tetragonal In2PAs in P-4m2, +2% uniaxial strain parallel to [100] by MACE-MPA-0 (machine-learned potential) => average volume per atom 28.3 A^3/atom
α-quartz SiO2, uniaxial [1-100] strain of +3%, laterally clamped by CHGNet 0.3.0+D3(BJ) (machine-learned potential) (remark: without LO-TO splitting) => highest optical phonon frequency at Γ 1095 cm-1; vs lab value: unstrained SiO2 (P3221): highest zone-centre phonon 1157 cm⁻¹ (1.5 K, infrared reflectivity fit)
tetragonal perovskite PbVO3 by DFT (r2SCAN) => maximum local spin moment 0.976 μ_B
Ag2Hg in P63/mmc by PET-OMAD-S (machine-learned potential) => min. optical phonon freq. at Γ (imag. as negative) -26.41 cm-1
cubic K2SiF6 in Fm-3m, +1.5% uniaxial strain along [111] by MACE-MPA-0 (machine-learned potential) => average volume per atom 16.1 A^3/atom; vs lab value: unstrained K2SiF6 (Fm-3m): volume 14.99 Å³/atom (diffraction)
tetragonal Pb4AlRuTa2O12 in I4/mmm by DFT (r2SCAN) => E_f -2.12 eV per atom
L12 Fe3Ga in Pm-3m, +1.5% biaxial strain in the (001) plane, other dimensions held by DFT (PBEsol) => magnetization M 1.75 μB per atom
orthorhombic YCuZn in Imm2 by PET-OMat-S (machine-learned potential) => G_Hill 19.57 GPa, Hill-averaged Young's modulus 53.67 GPa, Hill-averaged Poisson ratio 0.371, longitudinal wave velocity of the polycrystalline aggregate 3.874 km s⁻¹, polycrystalline shear wave velocity 1.754 km s⁻¹, Debye temperature (elastic) 220.8 K
monoclinic Pt8GeSi3 in P2/m, under biaxial strain of +1% in the (001) plane by DFT (PBEsol) => average volume per atom 15.7 A^3/atom
spinel Lu2CdS4 by PBEsol+D3(BJ) => elastic constant C44 32.45 GPa, Hill-averaged Poisson ratio 0.378, longitudinal wave velocity of the polycrystalline aggregate 4.148 km s⁻¹, polycrystalline shear wave velocity 1.839 km s⁻¹, Debye temperature (elastic) 217.3 K
trigonal Hf3TiS4Se4 in P3m1 by DFT (PBE) => calculated band gap E_g 0.18 eV
monoclinic Ca2Mg4SbBi3 in Cm by DFT (PBE) => E_f -0.59 eV per atom